With PBEsol, we obtain for PbZn3S2Se2 [Pm] an energy of formation of -0.6 eV/atom.

Calculations on LiTlCl2 [Cmcm] ((010) biaxial strain, ε = -1.5%) with HSE06 yield a calculated smallest direct gap of 4.605 eV.

Calculations on Ca8ZnAg3 [P422] with PET-OMat-S (machine-learned potential) (remark: doubtful: the cell and its end members may not have kept one structure) yield an energy of mixing from Ca2Ag and Ca2Zn in the I4/mcm structure of 2.992 meV/atom.

Calculations on Be2SnGeSb2As2 [C2] with r2SCAN yield a density of 5.244 g/cm³, a mean distance to the nearest neighbour of 2.399 Å, a lattice constant a of 8.119 Å, a lattice constant b of 11.56 Å, a lattice constant c of 5.741 Å and a β of the conventional cell of 134.9 °.

With PBEsol, we obtain for YScIn2N4 [Pmm2] a mean electron mass of 0.22 m_e.

With MACE-MPA-0 (machine-learned potential), we obtain for Na2Pd3O4 [Immm] (uniaxial strain ∥ [001]: +2%) a lowest optical phonon at the zone centre (negative if imaginary) of 75.34 cm⁻¹.

Calculations on LuCuO2 [P63/mmc] with MS0 (remark: doubtful) yield a hole mass (harmonic mean over directions) of 4.069 m_e.

Calculations on Ba2SrB2O6 [R-3m] with r2SCAN yield an energy of formation of -3.0 eV/atom.

With vdW-DF-cx, we obtain for In2Al3As3P2 [Imm2] (remark: doubtful: it includes the strain energy of another functional's geometry) an energy of formation of -0.4 eV/atom.

With HSE06, we obtain for Ti2NiAg [P4mm] (remark: without LO-TO splitting) a top optical phonon of 324 cm-1.

Calculations on Ga3Al2PAs4 [R3m] (ε = -2.4% along [11-20], all other strain components zero) with PET-OMat-S+D3(BJ) (machine-learned potential) yield a lowest optical phonon at the zone centre (negative if imaginary) of 42.36 cm⁻¹.

With r2SCAN, we obtain for MgY3N [Pm-3m] a density of states within about 0.2 eV of the Fermi level of 1.014 states/eV per atom, a shear modulus (Hill average) of 51.23 GPa, a Young's modulus (Hill average) of 125.2 GPa, an elastic constant C11 of 130.3 GPa, an elastic constant C12 of 47.64 GPa and an elastic constant C44 of 59.13 GPa.

In the lab, Cu2SnTe3 (phase not stated) shows a formation enthalpy of -118.7 kJ/mol (298 K, EMF). With HSE06, we obtain for Cu2SnTe3 [Imm2] (remark: doubtful: it includes the strain energy of another functional's geometry) an energy of formation of -0.2 eV/atom.

Calculations on Y2RuNiZn [Imm2] ((001) biaxial strain, ε = +2%) with PBEsol yield a volume of 19 Å³/atom.

Calculations on Ni2AuCd [P4/mmm] (-0.5% uniaxial strain along [100]) with LDA yield a volume of 14 Å³/atom.

With HSE12, we obtain for NbOsBi [F-43m] (lattice fixed to that of NbOsSb) a calculated smallest direct gap of 2.414 eV.

With r2SCAN, we obtain for MgNiTh2N4 [Pmm2] a volume of 15 Å³/atom.

Calculations on Cs2KInBr4 [P2/m] (P = 1.5 GPa) with HISS yield a calculated band gap of 3.8 eV.

Calculations on Ba2CdWO6 [I4/m] with MS-PBEl (remark: doubtful) yield a hole mass (harmonic mean over directions) of 1.030 m_e.

With PBEsol, we obtain for Ga3PAsSb [Cm] a lowest optical phonon at the zone centre (negative if imaginary) of 60.50 cm⁻¹, a mean lattice thermal conductivity at 300 K of 20.68 W/(m K) and a mean lattice thermal conductivity at 300 K with a single isotope of each element of 21.15 W/(m K).

Calculations on TaNi5 [Cmmm] ((001) biaxial strain, ε = -0.75%) with PBEsol yield a lowest optical phonon at the zone centre (negative if imaginary) of 152.0 cm⁻¹.

With PBEsol, we obtain for Ag2YInI6 [R3] an elastic Debye temperature of 106.5 K.

With PET-OMat-S (machine-learned potential), we obtain for Al5PBi2Sb2 [R3m] (ε_biax = +1.6% in the (0001) plane, all other strains zero) (remark: without LO-TO splitting) a top optical phonon of 398 cm-1.

Calculations on YNiHgGe2 [I-4m2] with r2SCAN (remark: without LO-TO splitting) yield a top optical phonon of 272 cm-1.

Calculations on Th4Si3GeSe4 [C2/m] with PBEsol (remark: doubtful: the cell and its end members may not have kept one structure) yield an energy of mixing from ThSiSe and ThGeSe in the I4/mmm structure of 1.738 meV/atom.

Calculations on KCdSbCl6 [P312] (ε_biax = -3% in the (0001) plane, all other strains zero) with r2SCAN yield a mean distance to the nearest neighbour of 2.669 Å, a shortest distance from Cl to its first shell of neighbours of 2.616 Å and a longest distance from Cl to its first shell of neighbours of 2.651 Å.

Measurements on ZnS0.4Se0.6 (alloy, F-43m) find a band gap of 2.83 eV (film, optical transmittance). Calculations on ordered ZnS0.4Se0.6 [R-3m] with PBEsol yield a calculated band gap of 0.0 eV.

Calculations on BiSc3S2Te4 [R3m] with rVV10 yield a lowest optical phonon at the zone centre (negative if imaginary) of 17.84 cm⁻¹.

With r2SCAN+D3(BJ), we obtain for wurtzite BP [P63mc] (+0.5% biaxial strain in the (10-10) plane) an energy relative to the unstrained cell of 0.782 meV/atom and a mean in-plane stress, positive in tension of 2.345 GPa.

With r2SCAN+rVV10, we obtain for Sr2IrPtIn4 [Amm2] an energy of formation of -0.7 eV/atom.

With r2SCAN+D3(BJ)-ATM, we obtain for Ba2LaTaO6 [P21/c] a calculated smallest direct gap of 4.226 eV.

Calculations on Li2SrSe2 [P-3m1] with PBEsol+D3(BJ) (remark: without LO-TO splitting) yield a top optical phonon of 381 cm-1.